[r²SCAN] iron aluminum silicide (Fe2AlSi) (P4/mmm), (110) surface plane, film thickness 7.9 Å: magnetic moment = 0.53 μB per atom
[r²SCAN] MnFeS3 (P21/m), (010) surface, 8.1 Å film: magnetic moment = 1.32 μB per atom
[r²SCAN] RuIrCo3 intermetallic, (010)-oriented film, thickness ≈ 7 Å, indices referred to the ordered cell, Ni substituted for the outermost Co: magnetic moment = 1.12 μB per atom
[r2SCAN+D3(BJ)-ATM] vanadium tin oxide (VSnO4) (I4_1md): magnetic moment = 0.17 μB per atom
[r²SCAN] Ru5Co (R32), (10-10) surface, 5.3 Å film (remark: doubtful): magnetic moment = 0.61 μB per atom
[r²SCAN] vanadium monosulfide (010) (Pnma), film thickness 4.7 Å: magnetic moment = 0.18 μB per atom
[r²SCAN] Mg2ZrFeRh4 intermetallic (P4/mmm): magnetic moment = 0.54 μB per atom
[PBEsol+SOC] D03 TbMg3: magnetic moment = 1.43 μB per atom
[HSE03] WCrO4 (Cmmm), (010) surface, 10.0 Å film (remark: not the ground state): magnetic moment = 0.61 μB per atom
[PBEsol] lanthanum nickel titanium oxide (La2NiTiO6) (P2_1/c), (010) surface plane, film thickness 5.5 Å: magnetic moment = 0.20 μB per atom
[PBEsol] PdNiCu2 intermetallic (R-3m), (10-10) surface plane, film thickness 6.7 Å: magnetic moment = 0.11 μB per atom
[LDA] CoNiCu3Al5 intermetallic (P4mm): magnetic moment = 0.05 μB per atom
[HSE06] platinum nickel phosphide (Pt6Ni5P) (Immm): magnetic moment = 0.58 μB per atom
[PBEsol] scandium manganese germanide (ScMnGe) (P-62m), (10-10) surface plane, film thickness 11.3 Å: magnetic moment = 0.78 μB per atom
[HSE06] FePt4Pd intermetallic (P4/mmm), (101) surface plane, film thickness 10.6 Å: magnetic moment = 0.89 μB per atom
[B3PW91] CoLa2Ba2Te2O12 (R-3): magnetic moment = 0.16 μB per atom; vs experiment: saturation moment per atom 0.1105 μB (powder, in a saturating field, 1.3 K, pulsed-field magnetisation)